When Ba1 Ga2 In1 Zn1 (space group Imm2) is calculated with DFT-PBEsol, the density of states within about 0.2 eV of the Fermi level is 0.363 states/eV per atom, the shear modulus (Hill average) is 30.85 GPa, the Young's modulus (Hill average) is 77.11 GPa, the Poisson's ratio (Hill average) is 0.249, the longitudinal speed of sound in a polycrystal is 3.744 km/s and the transverse speed of sound in a polycrystal is 2.163 km/s. When Mo1 O2 Si1 (space group P3m1) (at 2 GPa) is calculated with rev-vdW-DF2, the calculated band gap is 0.00 eV. When Ba1 O3 Pd1 (space group P63/mmc) is calculated with DFT-HSE06 (remark: doubtful), the hole mass (harmonic mean over directions) is 2.084 m_e. When Al2 Hf6 Pt1 (space group P-62m) is calculated with DFT-PBEsol, the formation energy is -0.48 eV/atom. When Cd6 O8 Si1 (space group Fm-3m) (at 2 GPa) is calculated with DFT-HSE06, the lattice constant a is 9.184 Å, the density is 7.122 g/cm³, the mean distance to the nearest neighbour is 2.081 Å and the mean distance from the Si site to its 6 nearest neighbours is 1.836 Å. When Cu1 Dy1 Pb1 (space group F-43m) is calculated with PBEsol+U, the calculated band gap is 0.00 eV. When L10 CoPt (space group P4/mmm) (+2.25% shear strain between [100] and [001]) is calculated with SOGGA, the magnetic moment is 1.08 μB/atom. In experiments on unstrained CoPt (P4/mmm), the net moment is 1.2 μB/atom. When Al5 Co4 Zr1 (space group P4/mmm) is calculated with DFT-PBEsol, the calculated band gap is 0.00 eV.